Calculated properties

1. Rb2KNbO4 [I-42m]: HSE06 V/N 23.7 Å³ per atom
2. wolframite-type MgWO4 [P2/c], +2% biaxial strain in (001), no Poisson relaxation: HSE06 calculated band-gap energy 4.92 eV [measured: unstrained MgWO4 (P2/c): band gap 4.95 eV (77 K, excitation threshold of thermally stimulated luminescence)]
3. InGa4P5 [R3m]: PBEsol bulk modulus 80 GPa
4. NbVFe [Imma], +1.2% isotropic strain within the (010) plane: HSE06 (remark: without LO-TO splitting) highest optical phonon frequency at Γ 405 cm⁻¹
5. Pd2Si [R-3m]: MACE-MPA-0 (machine-learned potential) shear modulus (VRH average) 49.10 GPa, Young's modulus E in the Hill approximation 132.9 GPa, energy difference ΔE with respect to the P-62m phase 84.42 meV/atom, Voigt-Reuss-Hill Poisson ratio ν_VRH 0.353, longitudinal sound velocity vl (polycrystalline) 4.951 km s⁻¹, shear sound speed (polycrystalline) 2.360 km s⁻¹
6. HfCuAl [P4/nmm]: PBEsol (remark: without LO-TO splitting) highest optical phonon frequency at Γ 349 cm⁻¹
7. CuAgZnSiTe4 [I-4]: LDA (remark: doubtful: the gap is so narrow that the bands may be crossed or inverted) calculated minimum direct band gap 0.026 eV
8. MgTiTa [P4/nmm]: MACE-MPA-0 (machine-learned potential) V/N 19.6 Å³ per atom
9. K2AlTlTe4 [I-42m]: HSE06 calculated minimum direct band gap 1.573 eV
10. LiSr4B3N6 [Im-3m]: r2SCAN (remark: without LO-TO splitting) highest optical phonon frequency at Γ 1700 cm⁻¹
11. SnSiO4 [Cmmm], +1% biaxial strain in the (010) plane: HSE06+BSE n_BSE(589 nm) 1.978
12. Ga6N2P3As [P3m1], +1% isotropic strain within the (0001) plane: LDA V/N 17.4 Å³ per atom
13. Ca2Pd3Au [R-3m]: MACE-MPA-0 (machine-learned potential) shear modulus (VRH average) 36.88 GPa, Young's modulus E in the Hill approximation 95.75 GPa, stiffness matrix element C11 131.7 GPa, stiffness matrix element C12 50.36 GPa, stiffness matrix element C13 50.64 GPa, stiffness matrix element C33 145.0 GPa
14. B4CO4 [I-4]: PBEsol lowest optical phonon frequency at Γ (imaginary shown as negative) 475.1 cm⁻¹, mean high-frequency relative permittivity 3.822, mean long-wavelength refractive index 1.955, birefringence (ne − no) 0.011
15. La2S2Te [Immm]: LAK (remark: doubtful: it includes the strain energy of another functional's geometry) formation energy from the elements -2.30 eV per atom
16. MgCd3Se3Te [P3m1]: v2-sregTM calculated minimum direct band gap 0.637 eV